Calculated properties

Within r²SCAN, Y₃Cu₆Sn₅ [Immm, No. 71] is found to have an interband ε_2 averaged over 800–2500 nm of 33.
When CoSb2O4 (P42/mbc) is measured, the ordered moment is 3.73 μB (for Co, neutron powder diffraction). CoSb₂O₄ [P4₂/m, No. 84] was studied in r2SCAN+U, where its max. atomic-sphere spin moment m_s equals 2.61 μB, its avg. spin splitting (VBM − 1 eV to VBM) equals 0.033 eV, its average spin splitting within 1 eV above the conduction band minimum equals 0.022 eV and its relative energy of the lowest-lying non-altermagnetic spin structure (lowest altermagnet taken as zero) equals 2.4 meV per magnetic atom.
Co₃Ga₇ [Im-3m, No. 229] was studied in r²SCAN, where its DOS(E_F) equals 0.43 per eV per atom.
Within r²SCAN, PdTi₄S₈ [C2/m, No. 12] is found to have a second-order elastic constant C11 of 156 GPa, a second-order elastic constant C12 of 41.5 GPa, a second-order elastic constant C13 of 28.7 GPa, a second-order elastic constant C22 of 156 GPa, a second-order elastic constant C23 of 32.1 GPa and a second-order elastic constant C33 of 84.8 GPa.
Pd₆AgZn [C2/m, No. 12] was studied in r²SCAN, where its interband ε_2 averaged over 800–2500 nm equals 45.
Within r²SCAN, Ca₂Au₆In [P-3m1, No. 164] is found to have a formation energy of -0.58 eV per atom.
Sc₂MgIr₅B₂ [P4/mbm, No. 127] was studied in r²SCAN, where its distance between the nearest iridium and boron atoms equals 2.17 angstrom, its distance between the nearest scandium and boron atoms equals 2.64 angstrom and its distance between the nearest magnesium and iridium atoms equals 2.66 angstrom.
PbCuAsO₄ [P-1, No. 2] was studied in r2SCAN shifted to the HSE06 gap, where its direct optical absorption onset E_onset at 1 μm⁻¹ equals 3.47 eV, its calculated absorption threshold measured from the band-gap energy equals 0.18 eV, its direct optical absorption onset E_onset at 10 μm⁻¹ equals 4.24 eV, its direct absorption coefficient at 589 nm equals 0.00 per μm and its ideal solar cell efficiency η (thickness L = 0.5 μm, direct absorption) equals 1.3 %.
Within r²SCAN, ErSi2 [P6/mmm] is found to have an average QTAIM atomic volume of Er of 15.7 Å3 and an average QTAIM atomic volume of Si of 19.9 Å3.
Within r²SCAN, lithium nitridoferrate(II) [P-1, No. 2] is found to have an average iron spin moment with its induced spin polarisation included of 2.92 μB.
scheelite cerium niobate was studied in r2SCAN+U, where its EFG V_zz (Nb) equals 7.46 ×10²¹ V/m², its asymmetry parameter of the electric field gradient at Nb equals 0.00, its magnitude of C_Q(Nb) equals 57.7 MHz, its highest NQR transition frequency for Nb equals 9.61 MHz, its EFG V_zz (O) equals 1.43 ×10²¹ V/m² and its asymmetry parameter of the electric field gradient at O equals 0.33.
Within r²SCAN, CaRu2B2 [I4/mmm] is found to have a lightness in the CIE L*a*b* color space of 67, a CIELAB red-green coordinate a* of 2, a b* coordinate in CIELAB colour space of 2 and a chroma in the CIE L*a*b* colour space of 3.